Simulation summary

formula & space group & system & functional & remark & result & experimental value \\
\hline
monoclinic WNbTaS6 & Cm & - & TASK & doubtful & mean density of states in a window of roughly ±0.2 eV centred on EF 0.255 states/eV per atom & - \\
rhombohedral Pb2SiC & R3m & - & GGA-PBEsol & - & mean density of states in a window of roughly ±0.2 eV centred on EF 0.305 states/eV per atom & - \\
tetragonal TaSiP & P4/nmm & - & GAM & - & mean density of states in a window of roughly ±0.2 eV centred on EF 0.233 states/eV per atom & - \\
orthorhombic Au2Ni & Cmmm & - & AM05 & - & mean density of states in a window of roughly ±0.2 eV centred on EF 1.208 states/eV per atom & - \\
AuIn2 & Fm-3m & - & HISS+SOC & - & mean density of states in a window of roughly ±0.2 eV centred on EF 0.273 states/eV per atom; average Fermi velocity 13.45 10⁵ m/s & - \\
tetragonal Co8Mn & I4/mmm & - & r²SCAN & - & mean density of states in a window of roughly ±0.2 eV centred on EF 0.580 states/eV per atom; spin polarization near EF -54.21 %; maximum local spin moment 3.526 Bohr magnetons & - \\
cubic perovskite NbBaO3 & Pm-3m & pressure: 6 GPa & vdW-DF-cx & - & mean density of states in a window of roughly ±0.2 eV centred on EF 0.236 states/eV per atom & - \\
CeAu2Si2 & I4/mmm & - & HISS & - & mean density of states in a window of roughly ±0.2 eV centred on EF 0.803 states/eV per atom; spin polarization near EF 75.28 %; maximum local spin moment 0.984 Bohr magnetons & ordered moment = 1.29 μB (for Ce, 5 K, ordered moment of the A-type antiferromagnet) \\